First-principles data

According to PW91, orthorhombic TiSiTaC3 (C222) (remark: doubtful: it includes the strain energy of another functional's geometry) has a formation energy of -0.01 eV per atom.

According to DFT-PBEsol, Al2PSb (Ima2) has a formation energy of -0.27 eV per atom.

Experimentally, AgAsSe2 (phase not stated) has a formation enthalpy of -54.4 kJ/mol (298 K, EMF). According to PBEsol+D3(BJ), rhombohedral AgAsSe2 (R-3m) has a formation energy of -0.08 eV per atom.

Experimentally, CuSe (hexagonal, P63/mmc) has a formation enthalpy of -40 kJ/mol. At the PET-OMat-S (machine-learned potential) level, CuSe (F-43m) (remark: doubtful: it includes the strain energy of another functional's geometry) shows a formation energy of -0.12 eV per atom.

According to DFT-PBE, tetragonal strontium yttrium gallium oxide SrYGaO4 (I4mm) has a formation energy of -2.67 eV per atom.

According to PET-OMat-S (machine-learned potential), Cu6InBi (Pmm2) has a formation energy of 0.10 eV per atom.

At the DFT-PBEsol level, tetragonal Co-Mn compound Co2Mn (I4/mcm) shows a formation energy of 0.30 eV per atom.

At the SevenNet-l3i5 (machine-learned potential) level, orthorhombic WScSiGe (Pmc21) (remark: doubtful: it relaxed to a cell whose proportions differ from the given one's by over 8%) shows a formation energy of -0.34 eV per atom.

According to PET-OMat-S (machine-learned potential), Nb4AsP3 (C2) has a formation energy of -0.90 eV per atom.

At the DFT (r2SCAN) level, monoclinic hafnium platinum selenide HfPtSe4 (P21/m) (remark: doubtful: it includes the strain energy of another functional's geometry) shows a formation energy of -0.98 eV per atom.

Experiment gives CaCO3 (Pnma) a formation enthalpy of -288.4 kcal/mol (aragonite, 298 K). According to PBEsol+D3(BJ), orthorhombic calcium carbonate (Pnma) (remark: doubtful: it includes the strain energy of another functional's geometry) has a formation energy of -2.35 eV per atom.

According to rev-vdW-DF2, Sc2Ge2O5 (P-3m1) has a formation energy of -2.34 eV per atom.

In experiments on MgB2 (P6/mmm), the formation enthalpy is -51.5 kJ/mol (calorimetry). According to DFT (r2SCAN), hexagonal magnesium diboride has a formation energy of -0.19 eV per atom.

In experiments on SnO2 (tetragonal, P42/mnm), the formation enthalpy is -577.6 kJ/mol, or -1.995 eV/atom (298.15 K). According to MACE-MPA-0 (machine-learned potential), pyrite-type stannic oxide (Pa-3) has a formation energy of -1.72 eV per atom.

At the DFT (LDA) level, monoclinic ordered InGa0.5Al0.5S3 (Cm) (remark: doubtful: it includes the strain energy of another functional's geometry) shows a formation energy of -0.79 eV per atom.

At the SevenNet-0 (machine-learned potential) level, hexagonal Mn-Co compound MnCo3 (P-6m2) shows a formation energy of 0.03 eV per atom.